AlSiCN [#156], biaxial ε_∥ = +1.5%, (112̄0) plane / vdW-DF3-opt1 / volume 10.7 Å³/atom
CdI2-type HfSe₂ / rev-vdW-DF2 / volume 24.8 Å³/atom
Zr₆WPt [#139], -2.4% uniaxial deformation along [110] / PET-MAD-S 1.6 (machine-learned potential) / volume 20.9 Å³/atom
MgYAuGa [#216] / PET-OMat-S (machine-learned potential) / volume 20.7 Å³/atom
PtAu [#194] / LDA / volume 15.8 Å³/atom
RbSr3ZnPAs2 [Pmm2] / PBEsol+D3(BJ)+U / volume 31.4 Å³/atom
AgCuIn₂Te₄ [#82] / r²SCAN / volume 32.1 Å³/atom
La₂PtPdP₂ [#187], biaxial ε_∥ = -1%, (0001) plane / SOGGA / volume 20.0 Å³/atom
ordered Sc₀.₅In₀.₂₅Al₀.₂₅N [#160] / PET-OMat-S (machine-learned potential) / volume 11.1 Å³/atom
CdZn3W4O16 [P2], +2% biaxial strain in the (100) plane / PBEsol / volume 11.6 Å³/atom
LiYS₂ [#141], biaxial ε_∥ = -0.8%, (001) plane / LDA / volume 19.0 Å³/atom
cubic Li₃Sb / PBEsol / volume 17.1 Å³/atom; vs measured: volume = 17.64 Å³/atom (diffraction)
CaMgScAg₃ [#139] / PET-OMAD-S (machine-learned potential) / volume 20.5 Å³/atom
AgSc2AsSe2 [I-4m2] / PBEsol / volume 26.8 Å³/atom
B11 TiAu [P4/nmm], +2.4% uniaxial strain along [001] / PBEsol / volume 16.5 Å³/atom; vs measured: unstrained TiAu (Pm-3m): volume = 17.23 Å³/atom (diffraction)
MgPb₂Zn₂Se₅ [#119] / LDA / volume 27.7 Å³/atom